vdW-DF2 gives copper indium diselenide (P4̄m2, No. 115) (2 GPa) (remark: without LO-TO splitting) a maximum zone-center phonon frequency (no LO-TO splitting) of 189 1/cm. When CuInSe2 (I-42d) at ambient pressure is measured, the highest zone-centre phonon is 212 cm⁻¹ (unpolarised far-infrared reflectivity).